Calculated properties

Within PET-OMAD-S (machine-learned potential), Al3PAsSb (Imm2) is found to have a VRH shear modulus G of 32.75 GPa, a Hill-averaged Young's modulus of 84.18 GPa, an isotropic Poisson ratio (VRH) of 0.285, a calculated Vickers hardness (empirical relation) of 4.945 GPa, an isotropic aggregate VP of 5.524 km s⁻¹ and a polycrystalline shear wave velocity of 3.028 km s⁻¹.
lonsdaleite germanium was studied in PBEsol, where its VRH shear modulus G equals 46.15 GPa, its Hill-averaged Young's modulus equals 112.3 GPa, its C11 equals 134.5 GPa, its C12 equals 37.21 GPa, its C13 equals 25.09 GPa and its C33 equals 150.8 GPa. Measurements on Ge (Fd-3m) find a shear modulus of 54.5 GPa (isotropic aggregate from single-crystal elastic data) and a Young's modulus of 141 GPa (single crystal).
CuSe2 (Pa-3) was studied in PET-OMAD-S (machine-learned potential), where its VRH shear modulus G equals 23.07 GPa, its Hill-averaged Young's modulus equals 62.89 GPa, its C11 equals 98.95 GPa, its C12 equals 65.51 GPa, its C44 equals 28.61 GPa and its isotropic Poisson ratio (VRH) equals 0.363.
CaMg2Sb2 (C2/m) was studied in PBEsol, where its VRH shear modulus G equals 27.46 GPa, its Hill-averaged Young's modulus equals 67.84 GPa, its isotropic Poisson ratio (VRH) equals 0.235, its isotropic aggregate VP equals 4.476 km s⁻¹, its polycrystalline shear wave velocity equals 2.633 km s⁻¹ and its Debye temperature ΘD from the average sound velocity equals 286.6 K. When CaMg2Sb2 (P-3m1) is measured, the longitudinal speed of sound is 4.33 km/s (polycrystal) and the transverse speed of sound is 2.716 km/s (polycrystal).
Within PBEsol, calcite calcium carbonate (R-3c) is found to have a VRH shear modulus G of 32.59 GPa, a Hill-averaged Young's modulus of 86.24 GPa, a C11 of 156.8 GPa, a C12 of 64.80 GPa and a C13 of 59.79 GPa. When it is measured, the shear modulus is 32 GPa (calcite), the Young's modulus is 84.3 GPa (calcite), the C11 is 148.06 GPa (calcite, single crystal, 300 K), the C12 is 53.9 GPa (calcite) and the C13 is 53.32 GPa (calcite, single crystal, 348 K).
Within PBEsol, cesium auride (Pm-3m) (at a pressure of 4.5 GPa) is found to have a VRH shear modulus G of 11.24 GPa, a Hill-averaged Young's modulus of 30.62 GPa, a C11 of 41.07 GPa, a C12 of 34.89 GPa and a C44 of 24.56 GPa.
BaCa3S4 (Pm-3m) was studied in PET-OMAD-S (machine-learned potential), where its VRH shear modulus G equals 34.02 GPa, its Hill-averaged Young's modulus equals 84.61 GPa, its highest Γ-point phonon frequency of the simulation cell equals 283.3 cm-1, its ΔH_mix relative to CaS (Fm-3m) and BaS (Fm-3m) equals 111.1 meV/atom, its isotropic Poisson ratio (VRH) equals 0.243 and its isotropic aggregate VP equals 5.632 km s⁻¹.
Within PET-OMAD-S (machine-learned potential), alpha-Ta2C (P-3m1) (at 3 GPa) is found to have a VRH shear modulus G of 114.0 GPa, a Hill-averaged Young's modulus of 296.1 GPa, a C11 of 442.4 GPa, a C12 of 125.5 GPa, a C13 of 158.8 GPa and a C33 of 439.8 GPa.
Within PET-OMAD-S (machine-learned potential), chalcopyrite copper gallium telluride is found to have a VRH shear modulus G of 22.43 GPa, a Hill-averaged Young's modulus of 58.99 GPa, a C11 of 71.35 GPa, a C12 of 44.30 GPa, a C13 of 43.94 GPa and a C33 of 71.36 GPa. Experimentally, it has a Young's modulus of 60.4 GPa (chalcopyrite, ultrasound).
Within PBEsol, HfSiC2 (P-4m2) (under biaxial strain of +0.75% in the (001) plane) is found to have a VRH shear modulus G of 42.63 GPa, a Hill-averaged Young's modulus of 118.0 GPa, a C11 of 310.8 GPa, a C12 of 64.73 GPa, a C13 of 129.6 GPa and a C33 of 263.1 GPa.
Within PBEsol, cubic aluminum phosphide is found to have a VRH shear modulus G of 45.79 GPa, a Hill-averaged Young's modulus of 116.9 GPa, a C11 of 128.0 GPa, a C12 of 66.39 GPa, a C44 of 59.70 GPa and a highest Γ-point phonon frequency of the simulation cell of 434.0 cm-1.
YZr3B8 (P6/mmm) was studied in PET-OMAD-S (machine-learned potential), where its VRH shear modulus G equals 193.9 GPa, its Hill-averaged Young's modulus equals 445.2 GPa, its C11 equals 481.8 GPa, its C12 equals 53.17 GPa, its C13 equals 113.7 GPa and its C33 equals 375.0 GPa.